Formula & Symmetry & Case & Theory & Remark & Result & expt. \\
\hline
iridium platinum silicide IrPtSi$_2$ & Pmc2$_1$ & (010)-oriented surface, film 18.2 angstroms in thickness & DFT-PBE & - & mean distance to the nearest neighbour 2.403 Å; distance between the film's outermost nuclei 17.00 Å; shortest distance between two atoms 2.351 Å & - \\
ordered Zr$_{0.5}$Ti$_{0.5}$N(11-20) surface & R-3m & film 7.8 angstroms in thickness & DFT-PBE & doubtful: it includes the strain energy of another functional's geometry & surface energy 2.6 J/m² & - \\
anatase TiO$_2$ & I4$_1$/amd & - & MACE-MPA-0 (machine-learned potential) & - & bulk modulus 176 GPa & bulk modulus 179 GPa (anatase, isothermal, high-pressure compression) \\
La$_3$Al$_{11}$ intermetallic & C2/m & - & DFT-PBEsol & - & density of states within about 0.4 eV of the Fermi level 0.360 states/eV per atom & - \\
Zn2HfSnO6 & R3 & neutral O vacancy (3-fold site), 40-atom cell, from the pure elements & DFT-PBE & doubtful: it includes the strain energy of another functional's geometry & formation energy 3.9 eV & - \\
BiSb3Se4Te2 & Pm & - & PBE+D3(BJ) & - & volume 28 Å³ per atom & - \\
Ruddlesden-Popper Ba2SnO4 & I4/mmm & (001) surface, 19.9 Å film & HSE06@PBE & - & computed smallest direct gap 4.053 eV & - \\
Sb$_2$SeTe$_2$ & R3m & - & hybrid DFT (HSE06) & - & computed band gap 0.6 eV & Sb2SeTe2 (alloy, R-3m): band gap 0.38 eV (4.2 K, infrared transmission) \\
hafnium molybdenum nitride HfMoN$_2$ & P-6m2 & (11-20)-oriented surface, film 3.6 angstroms in thickness & DFT-PBEsol & - & work function 3.2 eV & - \\
Hg$_3$STe$_2$(11-20) surface & P3m1 & film 8.9 angstroms in thickness & HSE06+D3(BJ) & doubtful: the cells may differ in a second way, such as a distortion that only some of them made, so their differences needn't come from the stated change & electron affinity 4.2 eV & - \\
AsPN$_2$F$_4$ & Cm & - & PBE+D3(BJ) & - & computed widest gap near the Fermi level 3.755 eV; computed gap between filled and empty levels 3.755 eV & - \\
tantalum hafnium niobium carbide Ta$_3$HfNbC$_5$ & Cm & - & LAK & doubtful: it includes the strain energy of another functional's geometry & energy of mixing from Ta3Nb2C5 and Ta3Hf2C5 in the Cm structure -4.933 meV/atom & - \\
platinum mercury telluride Pt$_2$HgTe$_3$ & P-3m1 & - & PW91 & - & density of states within about 0.4 eV of the Fermi level 0.243 states/eV per atom & - \\
ordered Rb$_{0.5}$K$_{0.5}$Cl(11-20) surface & R-3m & film 11.3 angstroms in thickness & DFT-PBE & - & ionization energy 5.5 eV & - \\
LaSi$_2$TaO$_8$(100) surface & I-4m2 & film 6.9 angstroms in thickness & DFT-PBEsol & - & ionization energy 7.2 eV & - \\
Ru2Rh & C2/c & (001) surface, 10.6 Å film & DFT (r2SCAN) & - & work function 5.1 eV & - \\
iron nickel boride Fe$_3$NiB$_2$ & Fmm2 & (110)-oriented surface, film 3.6 angstroms in thickness & DFT-PBEsol & - & density of states within about 0.2 eV of the Fermi level 0.735 states/eV per atom; spin polarisation near the Fermi level -32.97 %; largest spin moment on one atom 2.493 μB & - \\
lead silicide PbSi$_{11}$ & P3m1 & - & DFT-PBEsol & - & lattice constant a 3.906 Å; lattice constant c 19.34 Å & - \\
ordered In$_{0.4}$Ga$_{0.6}$P(100) surface & Imm2 & film 8.0 angstroms in thickness & PBE0@PBE & - & computed smallest direct gap 2.710 eV & In0.4Ga0.6P (alloy, F-43m): optical gap 1.85 eV (approximate, 3.5-4 nm film made by ion implantation on GaP(111), optical absorption) \\
Hf3P2S3 & P-62m & - & DFT (r2SCAN) & - & volume 19 Å³ per atom & - \\
Ga2CO & P3m1 & - & SevenNet-l3i5 (machine-learned potential) & - & elastic constant C44 50.99 GPa; Poisson's ratio (Hill average) 0.323; longitudinal speed of sound in a polycrystal 6.148 km/s; transverse speed of sound in a polycrystal 3.141 km/s; elastic Debye temperature 447.7 K & - \\
magnesium silicide MgSi$_2$ & R-3m & - & DFT (r2SCAN) & - & volume 19 Å³ per atom & - \\
ordered Mg$_{0.25}$Zn$_{0.75}$O(11-20) surface & R3m & film 6.5 angstroms in thickness & SevenNet-0 (machine-learned potential) & - & surface energy 1.0 J/m² & - \\
MnP-type NiSi(100) surface & - & film 10.3 angstroms in thickness & DFT-PBEsol & - & work function 4.9 eV & NiSi (Pnma): work function 4.84 eV \\